Calculated properties

* CsO₃Cl [P2₁/m, No. 11]: MACE-MPA-0 (machine-learned potential) cell volume per atom 24 Å³ per atom [experimental value: CsO3Cl (R3m): volume 19.67 Å³/atom (298 K, diffraction)]
* KLiAu₂S₂ [Amm2, No. 38], +0.8% biaxial strain in the (001) plane: PET-MAD-S 1.6+D3(BJ) (machine-learned potential) cell volume per atom 24 Å³ per atom
* Fe₂Ru₃Ni₃ [Pmmm, No. 47], -2.4% uniaxial strain along [010]: PET-OMat-S (machine-learned potential) cell volume per atom 12 Å³ per atom
* Ni₃Cu₃Sn₂ [R-3m, No. 166]: SevenNet-l3i5 (machine-learned potential) cell volume per atom 14 Å³ per atom
* CuGeO₂ [P4/nmm, No. 129]: vdW-DF-cx cell volume per atom 13 Å³ per atom
* CuInTe2 [C2/m], -0.5% biaxial strain in the (100) plane: MACE-MPA-0 (machine-learned potential) cell volume per atom 25 Å³ per atom [experimental value: unstrained CuInTe2 (I-42d): volume 29.33 Å³/atom (diffraction)]
* CuAl₃ [Pm-3m, No. 221]: MACE-MPA-0 (machine-learned potential) cell volume per atom 15 Å³ per atom
* CsKO [F-43m], +1.6% biaxial strain in the (111) plane: MACE-MPA-0 (machine-learned potential) cell volume per atom 27 Å³ per atom